Simulation summary

Crystal & Symmetry & Case & experiment & Functional & Remark & Result \\
\hline
HfSnSSe$_3$ & - & neutral Se vacancy (V$_\text{Se}$) (site 2 of 3) in a sheet, 24 atoms per supercell & - & MS1 & - & electron affinity χ 4.89 eV \\
Hf$_3$Fe$_8$Ga & Cm & neutral Hf vacancy (V$_\text{Hf}$) (next to 12 Fe, 3 Ga and 1 Hf), 36-atom supercell, elemental reference states & - & MACE-MPA-0 (machine-learned potential) & - & energy of formation 3.68 eV \\
HfZr2N & Cmc21 & (100) surface, 8.0 Å film & - & DFT (PBEsol) & - & electronic DOS in a window of about ±0.2 eV centered on the Fermi energy 0.879 states/eV per atom \\
HgZn$_4$S$_2$Te$_3$ & R3m & neutral S vacancy (V$_\text{S}$) (site 1 of 2), 40 atoms per supercell & - & rMS-RPBEl & - & computed E$_{LUMO}$ − E$_{HOMO}$ 0.000 eV \\
KIn$_2$F$_7$ & Cmmm & - & KIn2F7 (P21/m): volume = 14.44 Å³/atom (diffraction) & HSE06 hybrid DFT & - & volume per atom 15.3 A^3/atom \\
Ti$_2$Ta$_2$Zn(001) & Fmmm & 11.0 Å thick layer & - & r2SCAN meta-GGA & - & electronic DOS in a window of about ±0.2 eV centered on the Fermi energy 1.123 states/eV per atom \\
Li$_6$TaBiO$_8$ & Fmm2 & - & - & DFT (PBEsol) & - & energy of mixing ΔE$_{mix}$ (reference states: Li$_3$BiO$_4$ and Li$_3$TaO$_4$, both in space group I$\bar{4}$3m) 1.326 meV per atom \\
Ba$_2$In$_3$Bi$_2$(100) & C2/m & 17.3 Å thick layer & - & r2SCAN meta-GGA & - & electronic DOS in a window of about ±0.2 eV centered on the Fermi energy 0.454 states/eV per atom \\
CdZnO$_2$ & Cmmm & In substitutional on Cd (In$_\text{Cd}$), site fraction 1/8 & - & r2SCAN meta-GGA & - & substitution energy E$_{sub}$ -0.80 eV \\
rock-salt YN & Fm-3m & O substituting for N, 1 in 16 & undoped YN (Fm-3m): band gap = 1.5 eV & r2SCAN meta-GGA & - & computed maximum gap around the Fermi energy 0.640 eV; computed E$_{LUMO}$ − E$_{HOMO}$ 0.000 eV \\
InGaSe$_2$ & Pmma & two-dimensional crystal, number of layers: 1 & - & DFT-LDA & - & electron affinity χ 4.31 eV \\
TaPt$_2$S$_3$Se$_3$ & P3m1 & neutral O interstitial (O$_\text{i}$), 36 atoms per supercell & - & HSEsol & - & electronic DOS in a window of about ±0.4 eV centered on the Fermi energy 0.100 states/eV per atom \\
SrYAuSe$_3$ & - & slab cut parallel to the (010) plane, thickness: approx. 8 Å, indexing: ordered cell, substitution: S for outermost Se & - & HSE06 hybrid DFT & - & electron affinity χ 3.20 eV \\
PtTe & - & slab cut parallel to the (101) plane, ~14 Å thick, outermost Te replaced by Se & - & vdW-DF-cx & - & electron affinity χ 5.12 eV \\
Ca$_8$BiSbTe$_4$Br$_2$ & C222 & - & - & PET-MAD-S 1.6+D3(BJ) (machine-learned potential) & - & volume per atom 31.3 A^3/atom \\
ilmenite ZnSnO$_3$ & - & Re substitutional on Zn (Re$_\text{Zn}$), site fraction 1/8 & - & r2SCAN meta-GGA & doubtful & substitution energy E$_{sub}$ 3.59 eV \\
Ag$_5$Al$_2$ & R$\bar{3}$m & - & - & vdW-DF3-opt1 & - & computed bandgap energy 0.00 eV \\
Mg$_4$Sc$_5$Al(110) & P4/mmm & 9.9 Å thick layer & - & HSE06 hybrid DFT & - & computed bandgap energy 0.00 eV \\
Sr4In2Ga & R-3m & (10-11) surface, 14.3 Å film & - & WC & - & electronic DOS in a window of about ±0.2 eV centered on the Fermi energy 1.013 states/eV per atom \\
Bi$_2$Sb$_2$S$_3$Te$_3$ & - & Zr substitutional on Bi (Zr$_\text{Bi}$) in a sheet, site fraction 1/4 & - & r2SCAN meta-GGA & doubtful & work function Φ 4.27 eV \\
NbWB(001) & Cmcm & 7.9 Å thick layer & - & HSE06 hybrid DFT & - & computed bandgap energy 0.00 eV \\
Hf$_2$RuAu$_6$ & C2/m & - & - & r2SCAN meta-GGA & - & volume per atom 17.5 A^3/atom \\
Hg$_2$SiS$_4$(100) & I$\bar{4}$2m & 8.7 Å thick layer & - & rMS-RPBEl & - & computed bandgap energy 2.12 eV \\
InGa$_4$Sb$_5$(100) & Imm2 & 8.8 Å thick layer & - & DFT (PBEsol) & - & E$_{surf}$ 0.53 J/m2 \\
Ca$_2$Mg$_4$Zn(0001) & R$\bar{3}$m & 22.2 Å thick layer & - & HSE06 hybrid DFT & - & electronic DOS in a window of about ±0.2 eV centered on the Fermi energy 0.478 states/eV per atom \\
In$_4$PAs$_3$(010) & Pmn2$_1$ & 17.1 Å thick layer & - & r2SCAN meta-GGA & - & electron affinity χ 4.25 eV \\
RbLiCd$_3$O$_4$(010) & Cm & 3.7 Å thick layer & - & HSE06 hybrid DFT & - & valence band maximum below the vacuum level 4.23 eV \\
Ta$_2$Ir$_2$AlSb & Fdd2 & neutral Ta on the Al site (Ta$_\text{Al}$), 24-atom supercell, elemental reference states & - & PET-MAD-S 1.6 (machine-learned potential) & - & energy of formation 2.85 eV \\
TiSiC$_2$ & P$\bar{4}$m2 & - & - & MACE-MPA-0 (machine-learned potential) & without LO-TO splitting & maximum zone-center phonon frequency (no LO-TO splitting) 634 1/cm \\
epsilon-InSe & P-6m2 & Be substituting for Se (site 2 of 2), 1 in 16 & - & r2SCAN+rVV10 & doubtful & total spin moment per cell 0.222 μB; highest spin magnetic moment among all atomic sites 0.058 μB \\
Al$_4$PAs$_3$(11$\bar{2}$0) & P3m1 & 7.9 Å thick layer & - & HISS & doubtful: it includes the strain energy of another functional's geometry & E$_{surf}$ 0.83 J/m2 \\
NbO & Pm$\bar{3}$m & - & - & r2SCAN+D3(BJ)-ATM & - & electronic DOS in a window of about ±0.4 eV centered on the Fermi energy 0.368 states/eV per atom \\